We ran HSE03+SOC on C4H5N3Se (space group P-1) and found that its theoretical direct band gap is 4.348 eV and its direction-averaged hole mass m_h (harmonic mean) is 3.465 mₑ. When GaAl4As5 (space group I-4m2) (+2% uniaxial strain along [110], other dimensions held) is calculated with B3PW91, the theoretical direct band gap is 2.412 eV. We ran HSE on sodium hexafluorotantalate (NaTaF₆) (space group #132) (shear strain of +2.25% between the [001] and [110] directions) and found that its theoretical direct band gap is 8.485 eV, its direction-averaged hole mass m_h (harmonic mean) is 4.885 mₑ, its ΔE vs. the undeformed cell is -0.048 meV per atom and its τ_shear is -0.038 GPa. We ran HSE on Ba3Be3As2PH3 (space group R3) (+2.4% biaxial strain in the (10-10) plane, other dimensions held) and found that its theoretical direct band gap is 2.641 eV and its average in-plane normal stress (+ tensile, − compressive) is 3.065 GPa. We ran HSE on Al2Ti2O7 (space group C2/c) and found that its theoretical direct band gap is 5.448 eV. We ran PBEsol+D3(BJ) on C₁₀H₁₂P₂O₄ (space group #2) (at p = 0.5 GPa) and found that its theoretical direct band gap is 3.567 eV. When As2S3 (space group P-1) is calculated with PBE0, the theoretical direct band gap is 3.789 eV. In the lab, As2S3 (phase not stated) shows a smallest direct gap of 2.9 eV (single crystal, 10 K, strong direct-transition edge, optical absorption). We ran HSE06+D3 on thiocarbamide (CH₄N₂S) (space group #26) and found that its theoretical direct band gap is 4.610 eV. When oxammite (C₂H₁₀N₂O₅) is calculated with HSE06+D3, the theoretical direct band gap is 5.128 eV. When InCdLiSe₃ (space group #8) ((010) biaxial strain, ε = +1%) is calculated with HSEsol, the theoretical direct band gap is 1.845 eV and the direction-averaged hole mass m_h (harmonic mean) is 0.443 mₑ. When α-cristobalite silicon(IV) oxide (space group #92) is calculated with rSCAN, the theoretical direct band gap is 6.233 eV. In the lab, SiO2 (P42/mnm) shows an optical gap of 8.75 eV (single crystal, 290 K, optical absorption threshold). We ran TPSS on GeSb₄STe₆ (space group #164) and found that its theoretical direct band gap is 0.281 eV.